First-principles data

| compound | symmetry | system | theory | remark | result | experimental value |
|---|---|---|---|---|---|---|
| Sc3Al2GaN6 | R3 | neutral Ga-on-Sc antisite, 24-atom cell, from the pure elements | AM05 | doubtful: it includes the strain energy of another functional's geometry | ΔE_f 2.2 eV | - |
| 1T-PtSSe | - | nanosheet, 3-layer | LDA | doubtful | N(E) within ~0.2 eV of E_F 0.159 states/eV per atom | - |
| In2GaAlN4 | No. 6 | - | LDA | - | ΔE_f -0.7 eV/atom | - |
| GeSiN2O(010) slab | No. 9 | 11.2 Å thick film | HSE06@PBE | - | ionization potential (IP) 7.5 eV | - |
| WMo3 | No. 71 | - | PBEsol | - | N(E) within ~0.2 eV of E_F 0.565 states/eV per atom; mean Fermi velocity ⟨v_F⟩ 7.210 10⁵ m/s | - |
| boron nitride | No. 187 | nanosheet, 4-layer | HSE06@PBE | - | calculated minimum direct band gap 5.812 eV | BN (hexagonal (layered), P63/mmc): smallest direct gap 6.42 eV (film, 300 K, photocurrent excitation spectroscopy) |
| rock salt lanthanum monoselenide(110) slab | No. 225 | 17.0 Å thick film | PBE | doubtful: it includes the strain energy of another functional's geometry | surface energy σ 0.9 J/m2 | - |
| In2GaAl2P5 | No. 160 | - | PBE | - | elastic constant C13 36.63 GPa; elastic constant C33 143.4 GPa; elastic constant C44 35.11 GPa | - |
| Tl2TiF6(11-20) slab | No. 164 | 5.9 Å thick film | PBEsol+U | - | surface energy σ 0.3 J/m2 | - |
| Y2RhZn | No. 123 | neutral antisite rhodium on the zinc sublattice, 32-atom supercell, elemental reference states | PBE | - | ΔE_f -0.9 eV | - |
| MgHgZn2S4 | P3m1 | - | PBEsol | - | lattice parameter along the a axis 3.914 Å; lattice constant c 12.98 Å | - |
| CsCl-type potassium iodide(110) slab | - | 12.3 Å thick film | PET-MAD-S 1.6 (machine-learned potential) | - | surface energy σ 0.2 J/m2 | KI (Fm-3m): surface energy 0.139 J/m² ((001) face, extrapolated to 0 K, cleavage or contact angle) |